According to PBEsol, HfMoO4 (P4/mmm) (remark: not the ground state) has a density ρ of 9.184 g/cm^3, an average nearest-neighbor distance of 2.142 Å, a cell length a of 3.514 Å, a lattice parameter c of 4.955 Å and an average nearest-neighbor distance at the 4-coordinate Mo site of 2.139 Å.
At the LDA level, TiTaN2 (P-6m2) shows a density ρ of 10.94 g/cm^3, an average nearest-neighbor distance of 2.134 Å, a cell length a of 2.920 Å, a lattice parameter c of 5.278 Å and an average nearest-neighbor distance at the 6-coordinate Ti site of 2.128 Å.
In the lab, Ta2O5 (phase not stated) shows a density of 8.24 g/cm³. According to PBEsol, Ta2O5 (Pmmn) has a density ρ of 7.583 g/cm^3, an average nearest-neighbor distance of 1.929 Å, a cell length a of 3.845 Å, a b of 13.02 Å, a lattice parameter c of 3.867 Å and a d$_{min}$(Ta–any atom) of 1.903 Å.
According to PBEsol, NiTi$_2$ (Fm$\bar{3}$m, No. 225) has a density ρ of 5.355 g/cm^3, an average nearest-neighbor distance of 2.496 Å, a cell length a of 5.765 Å and an average nearest-neighbor distance at the 4-coordinate Ti site of 2.496 Å.
When KS (P-62m) is measured, the density is 1.973 g/cm³ and a = 8.49, c = 5.84 Å (X-ray rotation and powder photographs). According to PBEsol, dipotassium disulfide (P$\bar{6}$2m, No. 189) has a density ρ of 1.996 g/cm^3, an average nearest-neighbor distance of 2.640 Å, a cell length a of 8.456 Å, a lattice parameter c of 5.734 Å and a mean radius of the first coordination shell around the sulfur site of 2.126 Å.
According to PBEsol, K$_3$W$_4$O$_{12}$ (Im$\bar{3}$m, No. 229) (uniaxially strained by -2% along [001]) has a density ρ of 7.499 g/cm^3, an average nearest-neighbor distance of 2.051 Å, a distance from oxygen to the closest atom in its first coordination shell of 1.904 Å, a longest O–neighbour distance in the first coordination sphere of 1.948 Å and an average transverse strain of 0.268 %.
According to PBEsol, Li$_2$PdSb (F$\bar{4}$3m, No. 216) has a density ρ of 6.447 g/cm^3, an average nearest-neighbor distance of 2.726 Å, a cell length a of 6.294 Å and an average nearest-neighbor distance at the 8-coordinate Sb site of 2.726 Å.
At the PBEsol level, MgLa$_2$O$_4$ (I4/mmm, No. 139) shows a density ρ of 6.528 g/cm^3, an average nearest-neighbor distance of 2.118 Å, a cell length a of 3.873 Å, a lattice parameter c of 12.42 Å and a mean radius of the first coordination shell around the lanthanum site of 2.304 Å.
According to PBEsol, Fe$_4$Co$_3$Ni (Cmmm, No. 65) (biaxially strained by -0.5% in the (001) plane) has a density ρ of 8.650 g/cm^3, an average nearest-neighbor distance of 2.414 Å and a distance from iron to the closest atom in its first coordination shell of 2.409 Å.
According to PBE, VMnZnAl$_9$ (P$\bar{6}$m2, No. 187) has a density ρ of 3.621 g/cm^3, an average nearest-neighbor distance of 2.637 Å, a cell length a of 8.745 Å, a lattice parameter c of 2.867 Å and an average nearest-neighbor distance at the 11-coordinate V site of 2.707 Å.
According to rev-vdW-DF2, Sr2BiTaO6 (Pmm2) has a density ρ of 6.520 g/cm^3, an average nearest-neighbor distance of 2.103 Å, a cell length a of 3.984 Å, a b of 7.761 Å, a lattice parameter c of 5.446 Å and an average nearest-neighbor distance at the 6-coordinate Sr site of 2.697 Å.
At the LDA level, Sr$_2$TiTaO$_6$ (P4/mmm, No. 123) shows a density ρ of 6.866 g/cm^3, an average nearest-neighbor distance of 2.122 Å, a cell length a of 5.545 Å, a lattice parameter c of 3.933 Å and an average nearest-neighbor distance at the 6-coordinate Ta site of 1.966 Å.
As measured, BeTe (zincblende, F-43m) has a density of 5.09 g/cm³ (calculated density). At the PBEsol level, wurtzite beryllium telluride shows a density ρ of 5.135 g/cm^3, an average nearest-neighbor distance of 2.427 Å, a cell length a of 3.953 Å, a lattice parameter c of 6.528 Å and an average nearest-neighbor distance at the 4-coordinate Te site of 2.430 Å.
According to PBEsol, GeSn$_2$N$_4$ (Pm, No. 6) has a density ρ of 5.849 g/cm^3, an average nearest-neighbor distance of 1.939 Å, a cell length a of 8.458 Å, a b of 3.306 Å, a lattice parameter c of 8.484 Å and a lattice angle β of the conventional cell of 118.8 degrees.
At the PBEsol level, In6PAs5 (P3m1) shows a density ρ of 5.449 g/cm^3, an average nearest-neighbor distance of 2.614 Å, a cell length a of 4.284 Å, a lattice parameter c of 20.98 Å and an average nearest-neighbor distance at the 4-coordinate In site of 2.624 Å.
According to PBE, Ga$_2$AlInS$_6$ (Cm, No. 8) has a density ρ of 3.518 g/cm^3, an average nearest-neighbor distance of 2.326 Å, a cell length a of 17.78 Å, a b of 3.655 Å, a lattice parameter c of 7.023 Å and a lattice angle β of the conventional cell of 101.6 degrees.
At the PBEsol level, MgBi2 (Cmcm) shows a density ρ of 8.949 g/cm^3, an average nearest-neighbor distance of 3.129 Å, a cell length a of 3.425 Å, a b of 17.39 Å, a lattice parameter c of 5.511 Å and an average nearest-neighbor distance at the 12-coordinate Mg site of 3.288 Å.
At the PBEsol level, GeZr2O6 (I4/mmm) shows a density ρ of 6.250 g/cm^3, an average nearest-neighbor distance of 2.149 Å, a cell length a of 3.528 Å, a lattice parameter c of 14.99 Å and an average nearest-neighbor distance at the 8-coordinate Ge site of 2.128 Å.
In experiments on TiS2 (P-3m1), the density is 3.28 g/cm³. According to PBE+D3(BJ), titanium disulphide (P6$_3$/mmc, No. 194) has a density ρ of 3.385 g/cm^3, an average nearest-neighbor distance of 2.428 Å, a cell length a of 3.308 Å, a lattice parameter c of 11.60 Å and a d$_{min}$(Ti–any atom) of 2.428 Å.
At the PBEsol level, Pd$_4$Ag$_5$Sn$_3$ (P3m1, No. 156) shows a density ρ of 10.77 g/cm^3, an average nearest-neighbor distance of 2.750 Å, a cell length a of 4.580 Å, a lattice parameter c of 11.22 Å and a mean radius of the first coordination shell around the palladium site of 2.924 Å.
According to PBE, LiBiO3 (C2/c) has a density ρ of 6.153 g/cm^3, an average nearest-neighbor distance of 2.108 Å, a cell length a of 5.955 Å, a b of 9.345 Å, a lattice parameter c of 10.29 Å and a lattice angle β of the conventional cell of 95.84 degrees.
At the PBE+D3(BJ) level, WReS$_4$ (R3m, No. 160) shows a density ρ of 7.986 g/cm^3, an average nearest-neighbor distance of 2.401 Å, a cell length a of 3.164 Å, a lattice parameter c of 35.85 Å and an average nearest-neighbor distance at the 6-coordinate Re site of 2.393 Å.
As measured, Ti3Al (P63/mmc) has a density of 4.2 g/cm³. According to PBEsol, L12 trititanium aluminide (Pm$\bar{3}$m, No. 221) has a density ρ of 4.411 g/cm^3, an average nearest-neighbor distance of 2.832 Å, a cell length a of 4.004 Å and an average nearest-neighbor distance at the 12-coordinate Ti site of 2.832 Å.
According to r2SCAN, GaB$_2$As$_3$ (P3m1, No. 156) has a density ρ of 5.283 g/cm^3, an average nearest-neighbor distance of 2.129 Å, a cell length a of 3.584 Å, a lattice parameter c of 8.930 Å and an average nearest-neighbor distance at the 4-coordinate Ga site of 2.344 Å.
According to PBEsol, CdZnWO4 (Pmc21) has a density ρ of 8.701 g/cm^3, an average nearest-neighbor distance of 2.018 Å, a cell length a of 2.845 Å, a b of 5.461 Å, a lattice parameter c of 10.46 Å and an average nearest-neighbor distance at the 6-coordinate W site of 2.025 Å.
According to PBE+D3(BJ), WHfS2Te2 (P-6m2) has a density ρ of 8.872 g/cm^3, an average nearest-neighbor distance of 2.680 Å, a cell length a of 3.271 Å, a lattice parameter c of 13.77 Å and an average nearest-neighbor distance at the 6-coordinate Hf site of 2.925 Å.
According to PBE, Mg3Cd5Te8 (Amm2) (Amm2 order with 38% unlike pairs) has a density ρ of 4.832 g/cm^3, an average nearest-neighbor distance of 2.838 Å, a cell length a of 4.657 Å, a b of 9.311 Å and a lattice parameter c of 26.24 Å.
According to PBEsol, In$_2$GaSbAs$_2$ (Imm2, No. 44) has a density ρ of 5.572 g/cm^3, an average nearest-neighbor distance of 2.600 Å, a cell length a of 4.299 Å, a b of 4.324 Å, a lattice parameter c of 18.31 Å and an average nearest-neighbor distance at the 4-coordinate Sb site of 2.706 Å.
At the PBE+D3(BJ) level, Bi$_3$SbS$_6$ (R3m, No. 160) shows a density ρ of 6.254 g/cm^3, an average nearest-neighbor distance of 2.757 Å, a cell length a of 3.979 Å, a lattice parameter c of 54.66 Å and a mean radius of the first coordination shell around the sulfur site of 2.829 Å.
At the PBE+D3(BJ) level, AuTlCl$_4$ (C2/m, No. 12) shows a density ρ of 5.720 g/cm^3, an average nearest-neighbor distance of 2.635 Å, a cell length a of 11.63 Å, a b of 3.923 Å, a lattice parameter c of 7.010 Å and a lattice angle β of the conventional cell of 99.74 degrees.
According to PBE, MgCdZn$_2$O$_4$ (P1, No. 1) (73% unlike-species pairs, P1 ordering) has a density ρ of 5.141 g/cm^3, an average nearest-neighbor distance of 2.016 Å, a cell length a of 6.416 Å, a b of 6.746 Å and a lattice parameter c of 7.945 Å.
At the PBEsol level, GeZrTi$_2$O$_8$ (I$\bar{4}$m2, No. 119) shows a density ρ of 4.629 g/cm^3, an average nearest-neighbor distance of 1.832 Å, a cell length a of 6.512 Å, a lattice parameter c of 6.556 Å and an average nearest-neighbor distance at the 8-coordinate Ge site of 2.181 Å.